DFT results

Mg3HgTe4 (space group P-43m), +3% uniaxial strain along [001], other dimensions held | MGGAC | calculated smallest direct gap: 2.221 eV
Al5 As6 In1 (space group R3) | r²SCAN | calculated smallest direct gap: 1.987 eV
Ga3 N4 Y1 (space group Pmm2) | HSE | calculated smallest direct gap: 2.888 eV
GaO (gallium(II) oxide) (space group Immm) | Hartree-Fock | calculated smallest direct gap: 10.57 eV
Sr2Sb2O7 (strontium pyroantimonate) (space group Imma), -0.8% biaxial strain parallel to (001) | RS-DDH | calculated smallest direct gap: 4.757 eV
Cl2 Cs2 I2 Sn1 (space group I4/mmm), +1.6% equibiaxial strain in (100), other strain components zero | HISS+SOC | calculated smallest direct gap: 2.176 eV | energy relative to the unstrained cell: 2.205 meV/atom | mean in-plane stress, positive in tension: 0.484 GPa [observed: unstrained Cl2 Cs2 I2 Sn1 (I4/mmm): band gap = 2.62 eV]
MgZnSe2 (space group P-4m2) | SCAN+rVV10 | calculated smallest direct gap: 2.389 eV
Ag1 S2 Sc1 (space group R-3m) | r2SCAN+D3(BJ) | calculated smallest direct gap: 2.146 eV
Al6 As5 Sb1 (space group P-4m2), pressurized to 1 GPa | GGA-PBEsol | calculated smallest direct gap: 0.968 eV
low cristobalite (silicon(IV) oxide), +2% [001] uniaxial strain | HSE | calculated smallest direct gap: 7.358 eV | energy relative to the unstrained cell: 0.876 meV/atom | uniaxial stress, positive in tension: 1.004 GPa [observed: unstrained SiO2 (P42/mnm): optical gap = 8.75 eV (single crystal, 290 K, optical absorption threshold)]
Ba2SiO4 (space group Fddd) | r2SCAN+rVV10 | calculated smallest direct gap: 4.766 eV
Al2 Ga2 In3 Sb7 (space group I-4m2) | vdW-DF-cx (remark: doubtful: the gap is so narrow that the bands may be crossed or inverted) | calculated smallest direct gap: 0.020 eV
wolframite-type gallium orthotantalate | LAK | calculated smallest direct gap: 4.524 eV
In2 N6 Sc3 Y1 (space group P3m1), +3% biaxial strain parallel to (10-10) | HSE | calculated smallest direct gap: 1.926 eV | energy relative to the unstrained cell: 27.23 meV/atom | mean in-plane stress, positive in tension: 11.23 GPa
ordered Sc0.75In0.25N (space group I4/mmm), +1% [001] uniaxial strain | r2SCAN0 | calculated smallest direct gap: 2.802 eV
Al3 As2 In1 Sb2 (space group Cm), +0.8% biaxial strain parallel to (010) | TASK | calculated smallest direct gap: 1.117 eV
Au1 Br2 Cs3 (space group I4/mmm) | HSE | calculated smallest direct gap: 3.316 eV
La4 O9 Sc2 (space group P3m1), fixed La4Y2O9 cell | r2SCANh | calculated smallest direct gap: 4.423 eV
MgSiO3 (magnesium metasilicate) (space group Ibam), shear strain of +3.38% between the [001] and [010] directions | HSE | calculated smallest direct gap: 6.480 eV | energy relative to the unstrained cell: 2.626 meV/atom | shear stress: 1.785 GPa [observed: unstrained MgSiO3 (enstatite, Pbca): band gap = 8.8 eV (300 K, normal-incidence specular reflectance)]
S1 Se2 Sn2 Zn1 (space group P3m1) | M06-SX | calculated smallest direct gap: 1.256 eV
In1 P1 S2 Se2 (space group P1) | N12 | calculated smallest direct gap: 2.123 eV
Br1 Cl5 Cs2 Pb2 (space group Cm) | TASK | calculated smallest direct gap: 4.807 eV
Ti2Pt2GeSi (space group R3m) | DSH+SOC | calculated smallest direct gap: 1.870 eV
Mg2SiO4 (dimagnesium silicate) (space group I-42d), pressurized to 1.5 GPa | GGA-PBEsol | calculated smallest direct gap: 4.888 eV [observed: Mg2SiO4 (forsterite, Pnma) at ambient pressure: optical gap = 7.5 eV (single crystal, onset of absorption, possibly excitonic, band gap may be higher, optical transmission)]
H (hydrogen) (space group P63/mmc), pressurized to 4 GPa | HSE06+D3 (remark: doubtful: two programs disagree under rVV10) | calculated smallest direct gap: 8.921 eV [observed: H2 (solid, P63/mmc) at ambient pressure: optical gap = 11.1 eV (solid hydrogen, absorption edge, approximate)]
Ca3 In2 O6 (space group I4/mmm), pressurized to 6 GPa | GW (G0W0@r2SCAN) | calculated smallest direct gap: 3.657 eV
ordered BeSe0.4Te0.6 (space group I-4m2), pressurized to 12 GPa | sX-LDA | calculated smallest direct gap: 1.881 eV
Br1 P1 Te1 (space group P3m1) | r2SCAN+D3(BJ) | calculated smallest direct gap: 0.980 eV
Li2PtO3 (lithium platinate) (space group C2/m), pressurized to 10 GPa | r²SCAN | calculated smallest direct gap: 2.555 eV [observed: Li2PtO3 (C2/m) at ambient pressure: band gap = 2.3 eV (UV-visible reflectance)]
Cs2 H4 Zn1 (space group I4/mmm) | AM05 | calculated smallest direct gap: 1.767 eV
Cd4 O5 Sr1 (space group I4/m) | evGW0@r2SCAN | calculated smallest direct gap: 1.880 eV
Fe2 Na1 S4 Tl1 (space group C2) | GGA-PBEsol (remark: doubtful: the gap is so narrow that the bands may be crossed or inverted) | calculated smallest direct gap: 0.454 eV